Computed values

PET-OMat-S+D3(BJ) (machine-learned potential) run on Zn2GeHfO6 [R3], +0.8% equibiaxial strain in (0001) finished: strain-induced change in total energy = 1.595 meV per atom, mean in-plane stress (negative in compression) = 2.949 GPa
GGA-PBE run on lanarkite (Pb2SO5), uniaxial [010] strain of -3% finished: strain-induced change in total energy = 2.645 meV per atom, uniaxial normal stress (compression negative) = -1.735 GPa
r²SCAN run on lutetium aluminum zirconium oxide LuAlZr2O7 [Imma] finished: average volume per atom = 12.0 Å³/atom
CHGNet 0.3.0 (machine-learned potential) run on calcium cobalt nickel phosphide CaCoNiP2 [I-4m2], uniaxial [001] strain of +3.6% finished: strain-induced change in total energy = 2.779 meV per atom, uniaxial normal stress (compression negative) = 1.423 GPa
GGA-PBE run on Zn-Al compound ZnAl [Cm], +0.5% equibiaxial strain in (001) finished: average volume per atom = 16.0 Å³/atom
RPBE run on Ni2InSb [Pmn21], -3% uniaxial strain along [001] finished: average volume per atom = 17.3 Å³/atom
MACE-MPA-0 (machine-learned potential) run on Fe2CoGa [Fm-3m] finished: average volume per atom = 12.3 Å³/atom [measured: volume 11.99 Å³/atom (diffraction)]
r2SCAN+D3(BJ) run on lead tin iodide PbSnI6 [R3], uniaxial [11-20] strain of -2.4% finished: average electron effective mass = 0.83 mₑ